Simulation summary

| compound | space group | system | functional | remark | theoretical energy band gap [eV] | lab value |
|---|---|---|---|---|---|---|
| AsB$_{6}$P$_{3}$Sb$_{2}$ | P1, triclinic | - | HSE | - | 1.26 | - |
| Li$_{3}$NaS$_{4}$Ti | P$\bar{4}$3m, cubic | - | r²SCAN | - | 2.97 | - |
| CdCu$_{4}$O$_{5}$ | I$\bar{4}$m2, tetragonal | - | HSE | - | 0.00 | - |
| Al$_{2}$GaN$_{3}$ | I4/mmm, tetragonal | P = 20 GPa | GLLB-SC | - | 5.13 | Al2GaN3 (alloy, P63mc): band gap 4.87 eV (film, optical transmittance and reflectance) |
| I$_{4}$In$_{2}$Sr | C2/m, monoclinic | under biaxial strain of -2.4% in the (010) plane, other dimensions fixed | HSE | - | 2.65 | - |
| Nb$_{2}$SSe$_{7}$W$_{2}$ | P3m1, trigonal | - | rVV10 | - | 0.00 | - |
| AsCZr$_{2}$ | P6$_{3}$/mmc, hexagonal | - | GGA-PBEsol | - | 0.00 | - |
| GaAlB3N5 | R3m | at 20 GPa | HSE | - | 3.33 | - |
| CaHfSe3 | P-1 | - | HSE | - | 1.09 | - |
| As$_{2}$VZr | P6$_{3}$mc, hexagonal | constrained to the ZrTiAs$_{2}$ lattice | PBEsol+SOC | - | 0.00 | - |
| CaSbSr | I4/mmm, tetragonal | - | HSE12s | - | 0.00 | - |
| Ag$_{2}$Au$_{4}$La | I4/mmm, tetragonal | - | DFT-LDA | - | 0.00 | - |
| Sc2SnSi3O11 | P1 | - | r2SCAN+rVV10 | - | 3.99 | - |
| alpha′-CoFe | - | (110)-plane biaxial strain: +1.2% | HSE | - | 0.00 | unstrained CoFe (phase not stated): band gap 0 eV (metallic, no gap) |
| NaO$_{2}$Sb | C2/c, monoclinic | - | DD-r2SCANH | - | 3.25 | - |
| orthorhombic FeS$_{2}$ | - | P = 2 GPa | B1WC | - | 2.23 | - |
| Pb$_{3}$Se$_{5}$Sn$_{2}$ | R$\bar{3}$m, rhombohedral | - | HISS | - | 0.36 | - |
| Al$_{2}$Co$_{3}$Nb | P4/mmm, tetragonal | - | HSE | - | 0.00 | - |
| InMoNb$_{6}$ | Pm$\bar{3}$, cubic | - | AM05+SOC | - | 0.00 | - |
| Au2Al3 | P-3m1 | on the lattice of Pt2Al3 | r²SCAN | - | 0.00 | - |
| AsIn$_{5}$P$_{3}$Sb | R3m, rhombohedral | - | r2SCAN+D4 | - | 0.00 | - |
| Mg6SeS5 | P-62m | - | HSE | - | 4.23 | - |
| CsRb3Tl2In2Te4 | Pm | - | DFT-LDA | - | 1.14 | - |
| Ba2CoGa | R3m | +1% uniaxial strain along [11-20] | MS-B86bl | - | 0.00 | - |
| AlGeSc | I4/mmm, tetragonal | - | rVV10 | - | 0.00 | - |
| CuPd$_{2}$Sn$_{4}$ | R$\bar{3}$m, rhombohedral | - | HSE12 | - | 0.00 | - |
| ZnSe | R3m | -2% biaxial strain in the (0001) plane | mBJ | - | 2.78 | unstrained ZnSe (cubic, F-43m): band gap 2.6 eV |
| TaNi2B2 | I4/mmm | - | HSE12+SOC | - | 0.00 | - |
| Mo3Mn3Ir3Si2Ge | Imm2 | - | r²SCAN | doubtful | 0.00 | - |
| Au$_{2}$CsRbSe$_{4}$Te$_{2}$ | C2, monoclinic | uniaxial strain ε = -0.5% along [100] | HSE | - | 1.76 | - |
| InGa2Al2P5 | Cm | - | HSE | - | 2.18 | - |
| Ga2Al3P4As | Imm2 | -1.2% biaxial strain in the (010) plane | HSE | - | 2.06 | - |